DFT-r2SCAN predicts that SrBi2O6 (strontium bismuth oxide) (P-31m, no. 162) has a static permittivity of 10.8.

DFT-PBEsol predicts that Nb3N5 (niobium nitride) (Cmcm, no. 63) (remark: doubtful) has a static permittivity of 61.6.

DFT-PBEsol gives RbLiCd3O4 (rubidium lithium cadmium oxide) (Cm, no. 8) (remark: doubtful) a static permittivity of 13.0.

DFT-PBEsol gives SrTiF6 (strontium titanium fluoride) (R-3m, no. 166) (-2.25% isotropic strain within the (0001) plane) (remark: doubtful: two programs disagree under PBEsol) a static permittivity of 21.5.

DFT-PBEsol predicts that KAuBr2 (P63/mmc) has a static permittivity of 4.0.

DFT-PBEsol gives Ba2CaF6 (Immm) a static permittivity of 10.1.

DFT-r2SCAN predicts that Ba2HFI2 (P-4m2, no. 115) (with the lattice vectors of Ba2HFBr2) has a static permittivity of 7.6.

DFT-PBEsol gives Cs2RbAlF6 (cesium rubidium aluminum fluoride) (Fm-3m, no. 225) a static permittivity of 8.5.

DFT-PBEsol predicts that YScV2O8 (yttrium scandium vanadium oxide) (I-4, no. 82) (+0.75% isotropic strain within the (001) plane) has a static permittivity of 23.0.

DFT-PBEsol gives RbLiHgTe2 (rubidium lithium mercury telluride) (I-4m2, no. 119) (remark: doubtful) a static permittivity of 15.4.

DFT-r2SCAN gives MgCd3Te4 (magnesium cadmium telluride) (Pmm2, no. 25) a static permittivity of 9.7.

DFT-r2SCAN predicts that NaTaO2 (P63/mmc) has a static permittivity of 10.2.

DFT-PBEsol predicts that Li2MgBr3Cl (Amm2, no. 38) has a static permittivity of 9.1.

DFT-PBEsol predicts that CsRbLa2O4 (cesium rubidium lanthanum oxide) (P-6m2, no. 187) (+3% isotropic strain within the (0001) plane) has a static permittivity of 24.9.

DFT-PBEsol predicts that SrIn2O4 (Pnma) (-3% biaxial strain in the (010) plane) has a static permittivity of 13.6. Experimentally, unstrained SrIn2O4 (Pnma) has a static permittivity of 12.3 (polycrystal, 96.5% dense, microwave dielectric measurement).

SG4 predicts that KCuC2 (potassium copper carbide) (P4/mmm, no. 123) has a static permittivity of 6.7.

DFT-r2SCAN gives RbK2NaI4 (rubidium potassium sodium iodide) (P2/m, no. 10) a static permittivity of 6.7.

DFT-r2SCAN gives diamond (C) a static permittivity of 5.8. As measured, C (Fd-3m) has a static permittivity of 5.7 (cubic).

DFT-PBEsol gives Ba2AuO2Cl (R-3m, no. 166) (-1% isotropic strain within the (11-20) plane) a static permittivity of 9.1.

DFT-PBEsol predicts that orthorhombic KCN (Pmmn, no. 59) (under +6.75% shear between [001] and [100]) has a static permittivity of 4.9. In experiments on unstrained KCN (Fm-3m), the static permittivity is 6.15 (298 K, at 2 MHz).

DFT (LDA) predicts that Li5NBr2 (Immm) (at 12 GPa) has a static permittivity of 6.7.

DFT-PBEsol predicts that BiInSe3 (bismuth indium selenide) (P21/m, no. 11) (remark: doubtful) has a static permittivity of 39.1.

DFT-PBEsol predicts that Cu4TiTe4 (copper titanium telluride) (I-42m, no. 121) (pressurized to 4 GPa) (remark: doubtful) has a static permittivity of 14.8.

DFT-PBEsol predicts that Mg6TeS5 (P31m) has a static permittivity of 7.4.